crystal & space group & system & theory & remark & result & experimental value \\
\hline
Ca2TlIO6 & R3 & - & HSE06 & - & calculated smallest direct gap 3.928 eV & - \\
Ni2SiO4 & Fd-3m, no. 227 & biaxially strained by -1.6% in the (110) plane & r²SCAN & without LO-TO splitting & highest zone-center phonon frequency 854 cm⁻¹ & unstrained Ni2SiO4 (Fd-3m): highest zone-centre phonon 848 cm⁻¹ (Raman) \\
Y2AlInO6 & P21/c, no. 14 & same cell size and shape as Sc2AlInO6 & r²SCAN & - & lowest optical phonon at the zone centre (negative if imaginary) 111.3 cm⁻¹; mean electronic relative permittivity 3.979; long-wavelength refractive index (mean over directions) 1.995 & - \\
Al2SeSCl2 & P-1, no. 2 & - & HSE06+D3 & without LO-TO splitting & highest zone-center phonon frequency 577 cm⁻¹ & - \\
post-perovskite MgGeO3 & - & biaxially strained by -1% in the (100) plane & HSE12 & - & calculated smallest direct gap 5.444 eV & unstrained MgGeO3 (Pbca): optical gap 5.68 eV (polycrystal, 295 K, diffuse reflectance) \\
SrAg2PbS4 & I-42m, no. 121 & uniaxially strained by -1.5% along [100] & PET-MAD-S 1.6 (machine-learned potential) & - & energy relative to the unstrained cell 1.474 meV/atom; uniaxial stress, positive in tension -1.311 GPa & - \\
TiNbMoSi & P4mm & - & PET-OMat-S (machine-learned potential) & without LO-TO splitting & highest zone-center phonon frequency 297 cm⁻¹ & - \\
fluorite-type NiSi2 & - & biaxially strained by -0.75% in the (110) plane & PBEsol & - & volume 12.9 Å³ per atom & unstrained NiSi2 (Fm-3m): volume 13.17 Å³/atom (diffraction) \\
K2MgGeSe4 & I-42m & - & r2SCAN+D3(BJ) & doubtful & hole mass (harmonic mean over directions) 1.264 m_e & - \\
BaIr & P63/mmc, no. 194 & - & LAK & - & formation energy -0.43 eV per atom & - \\
Ni2Co3Pd & P-6m2, no. 187 & - & HSE06 & doubtful: the run may have ended in a false, metastable or unconverged electronic or spin state & density of states within about 0.2 eV of the Fermi level 0.558 states/eV per atom; spin polarisation near the Fermi level -59.35 %; largest spin moment on one atom 2.143 μB & - \\
Cs2SrF4 & I4/mmm, no. 139 & - & rev-vdW-DF2 & - & mean electron effective mass 0.48 electron masses & - \\